{"compound": "KRb3F8", "space_group": "Immm, No. 71", "method": "PET-MAD-S 1.6 (machine-learned potential)", "remark": "doubtful: the cell and its end members may not have kept one structure", "E_mix (ref. RbF2 and KF2, both I4/mmm) [meV/atom]": 3.581}
{"compound": "Hf3TaIn8", "space_group": "I4/mmm, No. 139", "method": "MACE-MPA-0 (machine-learned potential)", "Hill-averaged shear modulus GH [GPa]": 27.13, "Young's modulus (Voigt–Reuss–Hill average) [GPa]": 73.41, "max. Γ phonon freq. (computed cell) [cm-1]": 163.6, "E_mix (ref. HfIn2 and TaIn2, both P4/mmm) [meV/atom]": 4.756, "polycrystalline Poisson's ratio ν (Hill average)": 0.353, "longitudinal acoustic velocity (polycrystalline average) [km s⁻¹]": 3.483}
{"compound": "Cs4BeSb2", "space_group": "R-3m, No. 166", "method": "PBEsol", "Debye temperature (elastic) [K]": 103.2}
{"compound": "ZnPb5Se6", "space_group": "C2/m, No. 12", "method": "HSE06", "calculated electronic band gap [eV]": 1.22}
{"compound": "L12 CrNi3", "system": "ε_[001] = -1%, uniaxial", "method": "MS-PBEl", "mean atomic volume [Å3/atom]": 10.9}
{"compound": "ZrSiC2", "space_group": "Pmn21, No. 31", "method": "r²SCAN", "density of electronic states g(E) within roughly 0.2 eV on either side of the Fermi level [states/eV per atom]": 0.168}
{"compound": "Cd2Hg2ZnSe5", "space_group": "Imm2, No. 44", "method": "PET-OMat-S (machine-learned potential)", "mean atomic volume [Å3/atom]": 28.9}
{"compound": "Sc2GaP", "space_group": "Cmcm, No. 63", "method": "MACE-MPA-0 (machine-learned potential)", "mean atomic volume [Å3/atom]": 19.6}
{"compound": "CaGeCl4", "space_group": "C2/m, No. 12", "method": "LDA", "remark": "without LO-TO splitting", "top zone-centre optical mode [cm-1]": 273}
{"compound": "Mg2Ir2P", "space_group": "P4/mbm, No. 127", "method": "PBEsol", "calculated electronic band gap [eV]": 0.00}
{"compound": "Cd2Zn3", "space_group": "P-3m1, No. 164", "method": "HSE06", "mean atomic volume [Å3/atom]": 20.0}
{"compound": "BaCuInSn2", "space_group": "Imm2, No. 44", "method": "PET-MAD-S 1.6 (machine-learned potential)", "lowest zone-center optical phonon frequency (negative if imaginary) [cm-1]": 59.34}
{"compound": "Ba3Sb2O8", "space_group": "R-3m", "system": "+1.2% biaxial strain in the (0001) plane", "method": "PBEsol", "calculated electronic band gap [eV]": 2.81}
{"compound": "K2PbF6", "space_group": "P-3m1, No. 164", "method": "HSE06", "mean atomic volume [Å3/atom]": 16.8}
{"compound": "CrHfAs2", "space_group": "P-3m1, No. 164", "system": "(0001) biaxial strain, ε = +2%", "method": "SCAN", "total magnetic moment per atom [μB per atom]": 0.00}
{"compound": "RbAgZnS2", "space_group": "C2/c, No. 15", "method": "PBEsol", "mean atomic volume [Å3/atom]": 23.1}
{"compound": "CdCo2P2", "space_group": "I4/mmm, No. 139", "system": "+1.5% equibiaxial strain in (100), other strain components zero", "method": "HSE06", "density of electronic states g(E) within roughly 0.2 eV on either side of the Fermi level [states/eV per atom]": 0.316, "strain-induced change in total energy [meV/atom]": 7.114, "half-trace of the in-plane stress tensor (compression negative) [GPa]": 5.696}
{"compound": "In2Sc3N5", "space_group": "R3m", "system": "on the lattice of Ga2Sc3N5", "method": "r²SCAN", "lowest zone-center optical phonon frequency (negative if imaginary) [cm-1]": 41.37, "average electronic part of the relative permittivity": 6.149, "orientationally averaged refractive index in the long-wavelength limit": 2.480, "birefringence n∥ − n⊥ relative to the optic axis": 0.041}
{"compound": "AlB2-type HfB2", "method": "MACE-MPA-0 (machine-learned potential)", "mean atomic volume [Å3/atom]": 10.0, "experiment": "volume = 9.90 Å³/atom (diffraction)"}
{"compound": "Mg3CuO4", "space_group": "Pm-3m, No. 221", "method": "SevenNet-l3i5 (machine-learned potential)", "max. Γ phonon freq. (computed cell) [cm-1]": 536.6}
{"compound": "TiCd2", "space_group": "P6/mmm, No. 191", "method": "PBEsol", "mean atomic volume [Å3/atom]": 18.9}
{"compound": "FePS", "space_group": "P21/c, No. 14", "method": "HSE06", "mean atomic volume [Å3/atom]": 12.7}
{"compound": "Li2AcBSe4", "space_group": "I-42m", "method": "PET-OMat-S+D3(BJ) (machine-learned potential)", "C44 [GPa]": 26.11, "max. Γ phonon freq. (computed cell) [cm-1]": 578.7, "polycrystalline Poisson's ratio ν (Hill average)": 0.297, "longitudinal acoustic velocity (polycrystalline average) [km s⁻¹]": 4.161, "vt (polycrystal) [km s⁻¹]": 2.238, "Debye temperature (elastic) [K]": 270.8}
{"compound": "Al2PAs", "space_group": "I-42d, No. 122", "method": "GFN1-xTB (tight binding)", "K0 [GPa]": 69}